Computed values

The (11-20) surface plane of potassium platinum silicide (K2PtSi2) (P-3m1, trigonal) (11.5 Å thick) was studied in DFT (r2SCAN), where its ionization energy equals 3.47 eV. A two-dimensional crystal of Sn4TeS3Se4 (P3m1, trigonal) (2 monolayers) was studied in optB86b-vdW, where its ionization energy equals 6.03 eV. Within DFT-PBEsol, the (110) surface of zinc-blende CuCl (F-43m) (5.6 Å film) is found to have an ionization energy of 5.35 eV. The (010) surface plane of tantalum oxide (Ta2O5) (Cmmm, orthorhombic) (13.1 Å thick) was studied in DFT-PBE, where its ionization energy equals 5.61 eV. Within DFT-PBEsol, an ordered AlP0.6As0.4(11-20) slab (R3m, rhombohedral) (3.9 Å thick) is found to have an ionization energy of 5.87 eV. an ordered Ge0.5Si0.5O2(010) slab (P21/c, monoclinic) (8.7 Å thick) was studied in DFT (LDA), where its ionization energy equals 8.69 eV. Within DFT-PBEsol, an α-GeTe(11-20) slab (10.4 Å thick) is found to have an ionization energy of 4.78 eV. As measured, AgCl (Fm-3m) has an ionisation energy of 7.55 eV (UPS). Within HSE06@PBE, a rock-salt AgCl(001) slab (11.2 Å thick) is found to have an ionization energy of 6.78 eV. As measured, GaN (P63mc) has an ionisation energy of 7.5 eV (p-type; sum of electron affinity and band gap). Within DFT-PBE, a zinc-blende GaN(110) slab (11.3 Å thick) is found to have an ionization energy of 5.73 eV. Within DFT (LDA), a slab model of the (001) surface of calcium molybdenum oxide (CaMoO4) (~8 Å thick) is found to have an ionization energy of 7.75 eV. Experiment gives the (110) surface of ZnSe (F-43m) an ionisation energy of 6.82 eV ((110) face). Within DFT-PBEsol, the (110) surface of zinc-blende ZnSe (F-43m) (10.0 Å film) is found to have an ionization energy of 5.66 eV. a rock-salt NaF(001) slab (13.9 Å thick) was studied in HSE06@PBE, where its ionization energy equals 8.63 eV.